DFT results

When WCuAl2 [P4/mmm] is calculated with HSEsol, the theoretical bandgap energy is 0.0 eV.

We ran r2SCAN+rVV10 on tetragonal NbZnPt2 [P4/mmm, No. 123] and found that its ΔHf is -0.4 eV per atom.

We ran r2SCAN+SOC on NiAlGe [F-43m] (at 4 GPa) and found that its average volume per atom is 14 Å3/atom.

We ran PBEsol on rhombohedral CdHg2ZnS4 [R3m, No. 160] and found that its bulk modulus B0 is 63 GPa.

We ran HSE06 on cubic antiperovskite Fe3ZnC and found that its net magnetization is 1.7 μB per atom.

When cubic Ba4Cu [Pm-3m, No. 221] (on the lattice of Ba4Pt) is calculated with vdW-DF-C09, the electronic density of states near the Fermi level (within about 0.2 eV) is 0.973 states/eV per atom.

When tetragonal LaAgBi2 [P4/nmm, No. 129] is calculated with r2SCAN, the minimum optical phonon frequency ω_min at the Γ point (imaginary modes negative) is 34.84 cm-1.

We ran r2SCAN+SOC on K4Pt2Se3S [C2] and found that its me* is 0.60 m_0.

We ran HSE06 on hcp iridium and found that its minimum optical phonon frequency ω_min at the Γ point (imaginary modes negative) is 125.8 cm-1.

We ran r2SCAN on orthorhombic Ba4ZrSnO8 [Cmmm, No. 65] and found that its theoretical bandgap energy is 4.0 eV.

When monoclinic Bi2SeSTe [Cm, No. 8] is calculated with HSE06+D3(BJ), the theoretical bandgap energy is 1.3 eV.

We ran HSE06 on CdHgZn2S4 [Cm] (at 6 GPa) and found that its lattice constant a is 14.38 Å, its unit cell dimension b is 3.873 Å, its unit cell dimension c is 6.787 Å, its crystal density is 5.648 g cm⁻³, its average nearest-neighbor distance is 2.344 Å and its shortest Hg–neighbor distance in the first coordination shell is 2.473 Å.

We ran r2SCAN on zincblende beryllium monoxide (-1% biaxial strain in the (110) plane) and found that its average volume per atom is 7 Å3/atom. In experiments on unstrained BeO (P63mc), the volume is 6.90 Å³/atom (diffraction).

When antiperovskite potassium auride oxide is calculated with r2SCAN, the average volume per atom is 29 Å3/atom. In the lab, K3AuO (Pm-3m) shows a volume of 28.78 Å³/atom (diffraction).

When orthorhombic Hf3N2O3 [Cmcm, No. 63] is calculated with HSE06, the theoretical bandgap energy is 4.6 eV.

When rhombohedral KCoTe2 [R3m, No. 160] is calculated with ωB97X, the theoretical minimum direct energy gap is 5.478 eV.

We ran N12 on rocksalt indium(II) telluride (-3% uniaxial strain along [111]) and found that its average volume per atom is 29 Å3/atom. In experiments on unstrained InTe (Fm-3m), the volume is 29.22 Å³/atom (diffraction).

When orthorhombic distrontium stannate [Cmce, No. 64] (-1% biaxial strain in the (100) plane) is calculated with HSE06, the longest O bond length in the first coordination shell is 2.048 Å and the out-of-plane strain ε⊥ for the (100) orientation is 0.806 %.

We ran r2SCAN+D3(BJ)-ATM on trigonal Hf3C2F [P-3m1, No. 164] and found that its average volume per atom is 13 Å3/atom.

We ran mBEEF on orthorhombic Sc4AsSb3 [Cmmm, No. 65] and found that its average volume per atom is 24 Å3/atom.

We ran r2SCAN+D3(BJ)-ATM on monoclinic Rb2InScS4 [P2/m, No. 10] and found that its theoretical minimum direct energy gap is 2.188 eV.

When monoclinic InGa2BSb4 [Pm, No. 6] is calculated with MACE-MPA-0 (machine-learned potential), the bulk modulus B0 is 49 GPa.

We ran HSE06 on B19 NbPt and found that its average volume per atom is 16 Å3/atom.

When tetragonal AgCd2InSe4 [I-42m, No. 121] is calculated with PET-MAD-S 1.6 (machine-learned potential), the Voigt–Reuss–Hill shear modulus is 12.72 GPa, the Hill Young's modulus EH is 35.01 GPa, the elastic constant C11 is 57.38 GPa, the elastic constant C12 is 42.97 GPa, the elastic constant C13 is 42.32 GPa and the elastic constant C33 is 56.46 GPa.